- Mg5Rh2Ir (I4/mmm): r2SCAN interband imaginary permittivity ε″ at 0.5 eV 71, interband imaginary permittivity ε″ at 0.75 eV 59, interband imaginary permittivity ε″ at 1 eV 46, interband imaginary permittivity ε″ at 1.25 eV 27, interband imaginary permittivity ε″ at 1.5 eV 21, interband imaginary permittivity ε″ at 2 eV 19
- Ba2CuAs2O8 (P-1): r2SCAN density of states effective mass for electrons 22 m₀, N_c at 300 K 2.6e+21 cm⁻³, CB1–CB2 separation within the CBM spin channel 1.89 eV, effective mass of holes 36 m₀, DOS effective mass m*_DOS (holes) 18 m₀, effective density of states for holes at T = 300 K 2e+21 cm⁻³
- PuCs2Br6 (Fm-3m): r2SCAN+U ΔH_f -1.9 eV atom⁻¹ [measured: formation enthalpy = -1698 kJ/mol, or -1.955 eV/atom (298.15 K, selected value of the NEA critical review)]
- Ag3CsF6 (P1): r2SCAN m_e* along [101] 0.31 m₀, m_e* at 7° from [011] 6.4 m₀, m_e* at 6° from [110] 7.4 m₀
- Cr4Cu2CaBa4F28 (C2): r2SCAN+U absolute value of the nuclear quadrupole coupling constant of copper 96.1 MHz, highest nuclear quadrupole resonance frequency of copper 52.3 MHz
- Ir2Y6Ge (Immm): r2SCAN total DOS at the Fermi energy calculated with SOC 0.52 per eV per atom
- Co2SrP2N (I4/mmm): r2SCAN reflectance (λ = 450 nm) 30 %, reflectance (λ = 550 nm) 29 %, reflectance (λ = 633 nm) 31 %, reflectance (λ = 650 nm) 32 %
- TaHfCN (R3m): r2SCAN absolute value of the nuclear quadrupole coupling constant of nitrogen 0.240 MHz, highest nuclear quadrupole resonance frequency of nitrogen 0.180 MHz
- In5RuY (P4/mmm): r2SCAN shortest Ru–In distance 2.74 Å, In–In nearest-neighbor distance 2.95 Å, shortest Y–In distance 3.24 Å
- Pd2Mg9Sr (I4_1/amd): r2SCAN 4d-projected electron count per Pd site in the occupied bands 9.7, normalized first moment of the occupied Pd 4d projected density of states about E_F -3.12 eV
- Pd4Cr (I4/m): r2SCAN resistivity–mean free path product along the worst axis 11.9 ×10⁻¹⁶ Ω m²
- C14H28CoN2O16P4 (P-1): r2SCAN+rVV10 absolute value of the nuclear quadrupole coupling constant of cobalt 105 MHz, highest nuclear quadrupole resonance frequency of cobalt 21.9 MHz
- Ga4RhRu3 (Pmmm): r2SCAN volume per atom 13 Å3/atom
- Zn6IrSr2 (P-3m1): r2SCAN N(E_F) 0.40 per eV per atom
- C14H12BrNO2 (Pc): r2SCAN+rVV10 hole effective mass along the b axis 2.1 m₀
- V12NiAl3 (Pmmm): r2SCAN 3d-projected electron count per V site in the occupied bands 4.0, normalized first moment of the occupied V 3d projected density of states about E_F -1.52 eV, 3d-projected electron count per Ni site in the occupied bands 8.7, normalized first moment of the occupied Ni 3d projected density of states about E_F -2.76 eV, 3p-projected electron count per Al site in the occupied bands 2.6, normalized first moment of the occupied Al 3p projected density of states about E_F -2.69 eV
- ZnNi9As2 (I4/mmm): r2SCAN net magnetization 0.0 μB per atom
- InBaRb2Sb2 (Pmc2_1): r2SCAN+rVV10 5p-projected electron count per In site in the occupied bands 2.1, 5s-projected electron count per Sb site in the occupied bands 1.7, normalized first moment of the occupied Sb 5s projected density of states about E_F -8.92 eV, 5p-projected electron count per Sb site in the occupied bands 4.3, normalized first moment of the occupied Sb 5p projected density of states about E_F -1.87 eV
- La6Si2Te3S (C2/m): r2SCAN+rVV10 ⟨q_Bader⟩(La) 1.56 e, ⟨q_Bader⟩(Si) -1.92 e, ⟨q_Bader⟩(Te) -1.33 e, ⟨q_Bader⟩(S) -1.51 e
- PrP2 (P21/c): r2SCAN bulk modulus B 79 GPa
- Sc(SH)S (Cmc21): r2SCAN+rVV10 3d-projected electron count per Sc site in the occupied bands 1.6, 1s-projected electron count per H site in the occupied bands 0.5, normalized first moment of the occupied H 1s projected density of states about the VBM -4.81 eV, 3p-projected electron count per S site in the occupied bands 4.7, normalized first moment of the occupied S 3p projected density of states about the VBM -2.34 eV
- WTe3O12 (P-1): r2SCAN shifted to the HSE06 gap long-wavelength refractive index 2.16, high-frequency relative permittivity 4.65, n(589 nm) 2.24, static electronic birefringence 0.035, optical anisotropy Δn (589 nm) 0.049, V_d 19
- Ca2SbBr (C2/c): r2SCAN+rVV10 shortest Ca–Sb distance 3.06 Å, shortest Ca–Br distance 3.15 Å
- In4RhMg (I4/mcm): r2SCAN unscreened Drude plasma frequency ħω_p 4.40 eV, minimum unscreened plasma energy over polarizations 4.13 eV, position of the lowest plasmon resonance 12.17 eV, −Re(ε)/Im(ε) at a wavelength of 633 nm 0.09, solar absorptivity of the opaque material 36 %, fraction of daylight transmitted by a 10-nm-thick film 20 %